r²SCANh gives Ba2NdBiO6 in C2/m a formation energy from the elements of -2.6 eV per atom. DFT-PBE gives V2AlB6 in P6/mmm a ρ_calc of 4.47 g cm⁻³, an atomization energy per atom of 6.22 eV per atom and a DOS at the Fermi level of 0.33 per eV per atom. PET-OMat, harmonic, on a structure that the potential relaxed and DFT didn't predicts that BaGdMoO4 in Cmcm (element: Mo) has a lowest Γ-point optical phonon frequency from a machine-learned potential (negative if imaginary) of 9 cm⁻¹, a highest zone-centre mode wavenumber from an ML force field neglecting LO/TO splitting of 645 cm⁻¹, a MLIP-predicted frequency of the softest cell-doubling mode (negative for an unstable mode) of -108 cm⁻¹, a frequency of the most unstable phonon mode with a machine-learned interatomic potential (negative, or 0 if all modes are stable) of -108 cm⁻¹ and a MLIP maximum phonon frequency of 700 cm⁻¹. DFT-PBE predicts that CsCdAuS2 in Cmme has a ρ_calc of 5.57 g cm⁻³, an energy above the convex hull of competing phases of 3 meV atom⁻¹ and an atomization energy per atom of 2.87 eV per atom. DFT-r2SCAN predicts that K4RuO4 in I4/m has a cell volume per atom of 18 Å3/atom. DFT-r2SCAN predicts that NaMn2AsTe in P4mm has a site magnetic moment (max.) of 4.01 μB, a spontaneous magnetization of 0.00 T and an energy of the lowest non-ferromagnetic order relative to the ferromagnetic state of -420 meV per magnetic atom. DFT-r2SCAN gives FeCoIr2 in P4mm (remark: the magnetic order is undecided) a total magnetic moment per atom of 1.3 μ_B/atom. r²SCAN+U predicts that Li3Co2(PO4)(P2O7) in C2 has a site magnetic moment (max.) of 2.61 μB, a spontaneous magnetization of 0.00 T and an energy of the lowest non-ferromagnetic order relative to the ferromagnetic state of -2 meV per magnetic atom. DFT-r2SCAN predicts that Ni3Co3S8 in R-3m has a cell volume per atom of 15 Å3/atom. DFT-r2SCAN gives CsFeSiO4 in F-43m a formation energy from the elements of -2.4 eV per atom. DFT-r2SCAN predicts that LiBeBN2 in P2/m has a formation energy from the elements of -1.1 eV per atom. r²SCAN+U gives Ba2FeUO6 in Fm-3m a ρ_calc of 7.50 g cm⁻³. DFT-r2SCAN gives Ti4NiCd in P4/mmm a total magnetic moment per atom of 0.0 μ_B/atom. r²SCAN+U predicts that Cs2MnF3 in C2/m has a cell volume per atom of 30 Å3/atom. DFT-HSE06 gives LaGaO3 (lanthanum gallium oxide) in Cmcm a calculated minimum direct band gap of 4.53 eV. Measurements on LaGaO3 (orthorhombic perovskite, Pnma) find a band gap of 4.4 eV. DFT-r2SCAN gives double perovskite Ba2MnReO6 a site magnetic moment (max.) of 4.11 μB, a spontaneous magnetization of 0.34 T and an absolute spin polarisation at the Fermi level of 100 %. When Ba2MnReO6 (Fm-3m) is measured, the saturation moment per atom is 0.391 μB. DFT-r2SCAN gives Sr3PtCd5 in C2 a total magnetic moment per atom of 0.0 μ_B/atom. r²SCAN+rVV10 gives RbMnFeSe3 in Ama2 a cell volume per atom of 27 Å3/atom. r²SCAN+rVV10 predicts that Tl5ScO4 in P2/c has a formation energy from the elements of -1.4 eV per atom. DFT-PBE predicts that Mn5O4(OH)4Br2 in Cm has a formation energy from the elements of -1.3 eV per atom. G0W0 with the Wannier-Mott model (from r²SCAN) gives InCl (indium monochloride) in Cmcm (remark: with the Wannier-Mott model standing in for that equation, estimated for the indirect exciton, with the direct one at 2.18 eV) a calculated E_g^opt (G0W0+BSE) of 2.06 eV. DFT-r2SCAN predicts that CuNiGa4S8 in P-4 has a cell volume per atom of 20 Å3/atom. DFT-r2SCAN gives LiMn2SnS6 in P-31m a cell volume per atom of 20 Å3/atom. DFT-PBE gives ErPt2Si in Pnma a bulk elastic modulus of 154 GPa. DFT-r2SCAN gives CdPdF6 in R-3 a ρ_calc of 5.11 g cm⁻³, an energy above the convex hull of competing phases of -79 meV atom⁻¹ and an atomization energy per atom of 3.17 eV per atom. In the lab, it shows a density of 5.07 g/cm³ (LiSbF6 type, direct density measurement). DFT-HSE06 gives Li2MnTeSe in I212121 a formation energy from the elements of -1.1 eV per atom. DFT-r2SCAN predicts that Pd2AuZn in P4/mmm has a modulus of elasticity in shear of 46 GPa and a Young's modulus E of 127 GPa. r²SCAN+U gives MnF4 (manganese(IV) fluoride) in I41md (element: Li) a calculated band gap after filling with lithium of 1.72 eV. DFT-HSE06 predicts that IrSbS in Pca21 has a calculated minimum direct band gap of 2.22 eV. DFT-PBE predicts that ThOs2 in P63/mmc (spin-restricted) has a modulus of elasticity in shear of 34 GPa and a Young's modulus E of 96 GPa. DFT-PBE predicts that Sc5Pd2Pt8Al5 in I4/m has a bulk elastic modulus of 142 GPa. r²SCAN+U predicts that Ba2Ni3F15 in P1 (remark: the magnetic order is undecided) has a site magnetic moment (max.) of 0.93 μB, a spontaneous magnetization of 0.04 T and an energy of the lowest non-ferromagnetic order relative to the ferromagnetic state of 0.0 meV per magnetic atom.